Calculated properties

Compound; Symmetry; Case; Method; Remark; top zone-centre optical mode [cm-1]; lab value
ZrNb₄; No. 12; -; DFT (PBEsol); without LO-TO splitting; 173; -
beta-TaNO; No. 14; (001) biaxial strain, ε = -2%; r2SCAN meta-GGA; without LO-TO splitting; 883; unstrained TaNO (P21/c): highest zone-centre phonon 835 cm⁻¹ (powder, Raman at ambient conditions)
AuSnSb; No. 156; -; HSE06 hybrid DFT; without LO-TO splitting; 133; -
Ga₂CO; No. 115; -; r2SCAN meta-GGA; without LO-TO splitting; 732; -
WC-type NbN; -; +3% shear deformation between [112̄0] and [11̄00]; r2SCAN meta-GGA; without LO-TO splitting; 534; -
NbSiC2; P63mc; -; SevenNet-l3i5 (machine-learned potential); without LO-TO splitting; 709; -
ZnAlAsS; No. 160; -; PET-OMat-S (machine-learned potential); without LO-TO splitting; 394; -
Sc₂ZrAgCu₂Al₃; No. 38; -; DFT (PBEsol); without LO-TO splitting; 325; -
Sc2InGaO6; P-3m1; -3% uniaxial strain along [0001]; MACE-MPA-0 (machine-learned potential); without LO-TO splitting; 609; -
Ba₂LaNbO₆; No. 87; ε_[100] = +1.6%, uniaxial; r2SCAN meta-GGA; without LO-TO splitting; 765; -
DyRuSi₃; No. 107; -; MACE-MPA-0 (machine-learned potential); without LO-TO splitting; 390; -
Cd5Se4Te; C2/m; -; PET-OMAD-S (machine-learned potential); without LO-TO splitting; 156; -
ScGaAu2O6; P2/m; -; DFT (PBEsol); without LO-TO splitting; 784; -
TiIrAl₅; No. 123; -; DFT (PBEsol); without LO-TO splitting; 368; -
AgCuCdSnSe₄; No. 82; -; PET-OMat-S (machine-learned potential); without LO-TO splitting; 209; -
Si; No. 206; ε_[111] = +2.4%, uniaxial; r2SCAN meta-GGA; without LO-TO splitting; 448; unstrained Si (diamond cubic, Fd-3m): highest zone-centre phonon 520 cm⁻¹ (single crystal, micro-Raman)